NiCu2Zn (P4/mmm): theory against experiment

Lattice constant c: calculated: GGA-PBE 3.706 Å; r²SCAN 3.662 Å; GGA-PBEsol 3.646 Å; LDA 3.597 Å | expt.: 3.635 Å (diffraction)
Lattice constant a: calculated: LDA 3.493 Å; r²SCAN 3.545 Å; GGA-PBE 3.601 Å; GGA-PBEsol 3.541 Å | expt.: 3.635 Å
Volume: calculated: PET-MAD-S 1.6 (machine-learned potential) 11.51 Å³/atom; PET-OMat-S (machine-learned potential) 11.92 Å³/atom; OFR2 11.35 Å³/atom; r²SCAN+rVV10 11.36 Å³/atom; SevenNet-l3i5 (machine-learned potential) 11.92 Å³/atom; LDA 10.97 Å³/atom; GGA-PBEsol 11.44 Å³/atom; GGA-PBE 12.02 Å³/atom; r²SCAN 11.5 Å³/atom; PET-OMAD-S (machine-learned potential) 11.4 Å³/atom; AM05 11.41 Å³/atom; MACE-MPA-0 (machine-learned potential) 12.08 Å³/atom; revPBE 12.19 Å³/atom; CHGNet 0.3.0 (machine-learned potential) 11.96 Å³/atom | expt.: 12.01 Å³/atom (diffraction)